Task: estimate the PBEsol result for Ga2BP3 (P3m1).
Answer: electron band mass 0.38 m_e

Task: estimate the PBEsol result for the AlBP2 (100) surface (Pmn2_1) (5.2 Å film).
Answer: surface formation energy 0.93 J/m^2

Q: What does PBEsol give for Ta2Nb2Ru (C2/m)?
A: The electronic density of states near the Fermi level (within about 0.4 eV) is 0.624 states/eV per atom and the mixing energy relative to Nb4Ru and Ta4Ru in the R-3m structure is -39.31 meV/atom.

Task: estimate the r2SCAN result for Sc on the Zr site in ZrNi2P2 (I4/mmm) (1 in 5).
Answer: lattice constant a 3.706 Å, c-axis lattice parameter 9.371 Å, mean dopant–neighbour distance over the 16 closest atoms 2.914 Å and change in cell volume per atom 0.058 %

Task: estimate the HSE06 result for the Li2Ba2SbBi (11-20) surface (P-6m2) (12.3 Å film).
Answer: average nearest-neighbour interatomic distance 2.995 Å, height difference between the highest and lowest nuclei in the film 9.929 Å and minimum atomic pair distance r_min 2.638 Å

Q: What does HISS give for a sheet of Ga2Te5 (Cmc21) (2 layers) (remark: doubtful)?
A: The electron band mass is 0.24 m_e.

Task: estimate the PBEsol+DMFT result for Ti4Ru2Fe4Ir2Zn3Ga (Fmm2).
Answer: largest paramagnetic-state d-shell local moment at long times 1.098 Bohr magnetons, largest instantaneous d-shell moment m_inst 1.993 Bohr magnetons and m*/m_band 1.765

Task: estimate the HSE06 result for zinc metasilicate ilmenite.
Answer: calculated largest Eg near the Fermi energy 5.960 eV and calculated energy of the lowest unoccupied state relative to the highest occupied state 5.960 eV

Task: estimate the BEEF-vdW result for Ni5Ga3 (Cmmm).
Answer: electronic density of states near the Fermi level (within about 0.4 eV) 0.463 states/eV per atom

Q: What does HSE06 give for a 2D slab of NbW4S8Se2 (Cm) (1 layer)?
A: The calculated electronic band gap is 0.00 eV.

Q: What does PBEsol give for WCoGe (P-62m)?
A: The incompressibility is 233 GPa.

Task: estimate the mBEEF result for Ca8La2Y6Te15S (Cm).
Answer: electronic density of states near the Fermi level (within about 0.4 eV) 0.443 states/eV per atom

Task: estimate the r2SCAN result for the RhPt4 (110) surface (I4/m) (13.1 Å film).
Answer: work function Φ 5.28 eV

Task: estimate the SCAN+rVV10 result for the rubidium calcium trifluoride (101) surface (P4/mbm) (14.5 Å film).
Answer: calculated electronic band gap 6.22 eV
When bulk RbCaF3 (Pm-3m) is measured, the band gap is 10.9 eV.

Task: estimate the MACE-MPA-0 (machine-learned potential) result for In3Al2PSb4 (Cm).
Answer: elastic Debye temperature θD 219.2 K

Task: estimate the PBEsol result for a (001) film of BaMgS2 (about 9 Å thick (on the ordered crystal's own axes), with Sr for the outermost Ba).
Answer: VBM depth below vacuum 4.73 eV

Task: estimate the PBEsol result for the neutral Sc vacancy in ScHfTaO6 (P4_2nm) (36-atom cell, from the pure elements) (remark: doubtful).
Answer: ΔEf 14.16 eV

Task: estimate the r2SCAN+SOC result for the LuPb2 (100) surface (I4/mmm) (11.5 Å film).
Answer: surface formation energy 0.69 J/m^2

Q: What does PBEsol give for Co2PdCu3Sn2 (Fmmm)?
A: The electronic density of states near the Fermi level (within about 0.4 eV) is 0.775 states/eV per atom, the spin polarization P close to the Fermi level is -32.01 %, the highest Gamma-point phonon wavenumber of the calculated cell is 240.4 cm^-1, the largest on-site spin moment is 0.685 Bohr magnetons and the mixing energy relative to Co3Cu3Sn2 and Pd3Cu3Sn2 in the Pmmm structure is 15.47 meV/atom.

Task: estimate the r2SCAN result for Sn on the Bi site in La2AsBi (R-3m) (1 in 7).
Answer: lattice constant a 4.514 Å, c-axis lattice parameter 22.50 Å, mean dopant–neighbour distance over the 6 closest atoms 3.285 Å and change in cell volume per atom -0.289 %

Task: estimate the PET-MAD-S 1.6 (machine-learned potential) result for the Au3CuIn (001) surface (P2_1/c) (4.2 Å film).
Answer: surface formation energy 0.84 J/m^2

Task: estimate the r2SCAN result for Al on the Hg site (4-fold site) in Rb5Hg19 (I4/m) (1 in 19).
Answer: lattice constant a 11.65 Å, c-axis lattice parameter 11.00 Å, mean dopant–neighbour distance over the 4 closest atoms 2.700 Å and change in cell volume per atom -1.913 %

Task: estimate the r2SCAN result for Sb substituting for As (site 3 of 3) in Al2PAs (Pmm2) (1 in 6).
Answer: lattice constant a 3.973 Å, cell parameter along the b axis 3.973 Å, c-axis lattice parameter 16.84 Å, mean dopant–neighbour distance over the 4 closest atoms 2.586 Å and change in cell volume per atom 2.189 %

Task: estimate the r2SCAN result for the CdSnAsSb (11-20) surface (R3m) (8.9 Å film).
Answer: VBM depth below vacuum 4.94 eV